At the DFT (LDA) level, the (10-10) surface of MnPdGe [P-62m] (10.0 Å film) shows a work function of 4.83 eV.
According to DFT (PBEsol), a Mn-on-Fe substitution (Mn_Fe) (next to 4 Co and 4 Ni) in Co4 Fe5 Ni1 [Cmmm] (Mn doping level: 20%) (remark: doubtful) has a density of states within about 0.4 eV of the Fermi level of 0.829 states/eV per atom, a spin polarisation near the Fermi level of -51.39 %, a net spin moment of the cell of 21.8 μB and a largest spin moment on one atom of 3.166 μB.
According to DFT (LDA), the (001) surface of Ba2ZnO3 [C2/c] (6.2 Å film) (remark: doubtful: it includes the strain energy of another functional's geometry) has a surface energy of 1.12 J/m2.
At the DFT (r2SCAN) level, the (001) Ag1 O4 Tc1 surface [I41/a] (d_slab = 11.1 Å) shows an electron affinity of 5.72 eV.
At the DFT (PBEsol) level, the (001) surface of Ti2CrN3 [Immm] (8.8 Å film) shows a mean distance to the nearest neighbour of 2.013 Å, a distance between the film's outermost nuclei of 7.302 Å and a shortest distance between two atoms of 1.966 Å.
According to DFT (r2SCAN), PtSTe [P3m1] has a computed band gap of 0.00 eV.
At the DFT (LDA) level, a sheet of Mo1 S1 Te1 [R3m] (layer count 2) (remark: doubtful) shows an ionization potential of 6.08 eV.
At the DFT (PBE) level, WNbV2O8 [Pmmm] shows a volume of 11.1 Å³/atom.
At the DFT (PBEsol) level, a Bi-on-Ge substitution (Bi_Ge) (site 1 of 2) in ordered Si0.5Ge0.5 [P63mc] (substituted fraction x = 1/16) shows a substitution energy of 1.39 eV.
According to DFT (LDA), ordered Sn0.25Si0.25Ge0.5O2 [P-1] (remark: doubtful) has a hole mass (harmonic mean over directions) of 3.019 m_e.
According to DFT (LDA), Hg substituting for Ga in Ga2AlN3 [Imm2] (1 in 10) (remark: doubtful: the moment doesn't fit the electron count, so bands are partly filled on this k-mesh) has a net spin moment of the cell of 0.626 μB and a largest spin moment on one atom of 0.126 μB.
According to vdW-DF-cx, a sheet of Bi2Te3 [R-3m] (1 layer) has an electron effective mass of 0.10 m_e.
According to PW91, the (11-20) surface of ZrTiN2 [P-6m2] (9.1 Å film) (remark: doubtful: it includes the strain energy of another functional's geometry) has a surface energy of 2.47 J/m2.
At the DFT (PBE) level, ordered MgGa0.5Al1.5O4 [C2/m] shows a lattice constant a of 10.00 Å, a lattice constant b of 5.758 Å and a lattice constant c of 5.842 Å.
At the revPBE+D3(BJ) level, a sheet of Br6 Mg2 Sn1 [C2/m] (layer count 2) shows an electron affinity of 3.36 eV.
According to rVV10, a neutral Au vacancy (V_Au) in Au1 Ga1 Sb2 Te5 [P3m1] (36 atoms per supercell) has a density of states within about 0.4 eV of the Fermi level of 0.452 states/eV per atom.
According to DFT (PBEsol), Sn2Ge3Si7 [P3m1] (remark: doubtful) has a density of states within about 0.4 eV of the Fermi level of 0.112 states/eV per atom.
In experiments on Cu2GeS3 (Cc), the band gap is 1.59 eV (exciton photoluminescence). According to hybrid DFT (HSE06), monoclinic Cu2GeS3 has a computed band gap of 1.13 eV.
According to DFT (PBE), the (010) ordered In0.5Al0.5N surface [Pna21] (d_slab = 10.0 Å) has an electron affinity of 4.19 eV.
According to DFT (PBEsol), a C-on-N substitution (C_N) (site 1 of 3) in Hf1 Mo3 N6 Nb2 [P-6m2] (C doping level: 4.17%) has a density of states within about 0.4 eV of the Fermi level of 0.409 states/eV per atom.
According to PET-OMat-S (machine-learned potential), InGa4As3Sb2 [Imm2] has a formation energy of -0.21 eV/atom.
According to DFT (PBEsol), the (001) Au1 Ni1 surface [C2/m] (d_slab = 12.9 Å) has a surface energy of 1.58 J/m2.
According to DFT (PBEsol), Al2 N1 P1 [P3m1] has a volume of 15.0 Å³/atom.
At the DFT (PBEsol) level, a neutral Ti vacancy (V_Ti) in Al1 C1 Nb1 Ti1 [P-6m2] (+0.5% biaxial strain in the (0001) plane, 32-atom supercell) shows a mean outward shift of the defect site's first shell of neighbours of 0.074 Å and a largest shift of a host atom of 0.077 Å.
According to DFT (PBEsol), a Hg-on-Ag substitution (Hg_Ag) in Ag1 In1 S2 [Fdd2] (1-in-8 doping, with -1% equibiaxial strain parallel to (110)) has a substitution energy of 0.73 eV.
At the PET-OMat-S (machine-learned potential) level, ordered PbSnTe0.5Se1.5 [I4/mmm] shows a formation energy of -0.44 eV/atom.
According to DFT (PBEsol), the (100) Al4 Cu1 Rh1 surface [I422] (d_slab = 6.0 Å) (remark: doubtful) has a density of states within about 0.2 eV of the Fermi level of 0.412 states/eV per atom.
According to DFT (PBE), a Ge-on-Si substitution (Ge_Si) in CaF2-type CoSi2 (substituted fraction x = 1/16) has a substitution energy of 0.73 eV.
At the DFT (PBE) level, Se substituting for S (next to 1 Mo and 2 W) in a sheet of WMoS4 (1 in 24) shows a computed widest gap near the Fermi level of 1.843 eV and a computed gap between filled and empty levels of 1.843 eV.
According to SevenNet-l3i5 (machine-learned potential), ordered Mo0.75W0.25Si2 [Immm] has a volume of 13.6 Å³/atom.
At the DFT (LDA) level, the (110) zinc blende CdO surface (d_slab = 7.1 Å) shows an ionization potential of 6.07 eV.
According to DFT (LDA), Mo1 Nb2 S8 Ti1 [Pm] (remark: doubtful: it includes the strain energy of another functional's geometry) has an energy of mixing from NbTiS4 and NbMoS4 in the Pmn21 structure of 11.44 meV/atom.